Simulation summary

Ge5S7 (C2/m); r²SCAN; d_avg (S site to first-shell neighbours): 2.506 Å
NiZnAs (F-43m); PBEsol; C44: 35.06 GPa; polycrystalline Poisson's ratio ν (Hill average): 0.384; polycrystalline longitudinal sound velocity: 4.742 km s⁻¹; vt (polycrystal): 2.056 km s⁻¹; Debye temperature (elastic): 282.6 K
Sr2SnP2 (Immm); HSE06; computed energy gap: 0.00 eV
TaTi3C2Si2 (Pmm2), at 3 GPa; r²SCAN; largest Si–ligand distance in the first coordination shell: 3.048 Å; volume strain εV: -1.763 %
Li3NbS2Se2 (Cc), ordered, space group Cc, 67% unlike pairs; HSE06 (remark: doubtful: a label or description may not fit the structure that was computed); total energy with respect to the Cmm2-ordered phase: 0.927 meV per atom
Mn6GaGe (P4/mmm); TM; DOS within ~0.2 eV of EF: 0.749 states/eV per atom; spin polarization ratio near the Fermi energy: -11.86 %; largest local magnetic moment (spin contribution): 3.293 μB
Pd3Ag2Pb (Cmmm); optB88-vdW; DOS within ~0.2 eV of EF: 0.282 states/eV per atom
orthorhombic tungsten phosphide; mBEEF; atomic volume: 14.1 Å³/atom [observed: volume 14.39 Å³/atom (diffraction)]
Sn3PtS2Se6 (P2/m); MACE-MPA-0+D3(BJ) (machine-learned potential); bulk modulus B: 40 GPa
cubic Laves phase ScIr2; r²SCAN; polycrystalline Poisson's ratio ν (Hill average): 0.305; polycrystalline longitudinal sound velocity: 5.157 km s⁻¹; vt (polycrystal): 2.733 km s⁻¹; Debye temperature (elastic): 355.8 K
AuScO2 (R-3m); SevenNet-l3i5+D3(BJ) (machine-learned potential); bulk modulus B: 138 GPa
TiMoN (I4_1md), uniaxial [110] strain of +2%, laterally clamped; r²SCAN; DOS within ~0.2 eV of EF: 0.748 states/eV per atom; total energy per atom referenced to zero strain: 5.989 meV per atom; uniaxial stress σ (positive in tension): 7.976 GPa
Sr2PdLiAs2 (P-6m2), uniaxially strained by +1% along [010]; N12-SX; computed energy gap: 0.00 eV
C4H9NO2Se (P-1), uniaxially strained by -0.5% along [010]; HSE06+D3(BJ); computed energy gap: 5.10 eV
Ba3EuTi4O10 (I4/mmm); r²SCAN+SOC; computed energy gap: 0.00 eV
In2AlS4 (I-4); PET-MAD-S 1.6 (machine-learned potential); formation energy: -0.81 eV per atom
Mg2Y2O5 (P6_3/mmc); PBEsol; formation energy: -3.09 eV per atom
PbHg2SeTe2 (P3m1), in the PbCd2SeTe2 lattice; r²SCAN; average nearest-neighbor distance: 2.829 Å; avg. NN distance at the Hg site (4 neighbors): 2.789 Å
SnAt2 (R-3m); rVV10; C13: 13.12 GPa; C33: 26.90 GPa; C44: 7.75 GPa; polycrystalline Poisson's ratio ν (Hill average): 0.317
NiAgB2F8 (P-3m1); PBEsol+SOC; computed energy gap: 0.00 eV
SnGeSeTe (R3m); mBEEF; me*: 0.36 m0
C10H16N2O2 (P-1), at a pressure of 1 GPa; HSE06+D3(BJ); computed energy gap: 4.12 eV
YRh2GaGe (P4/nmm); M11-L; computed energy gap: 0.00 eV
Ga3NSb2 (P3m1); PBEsol; formation energy: 0.16 eV per atom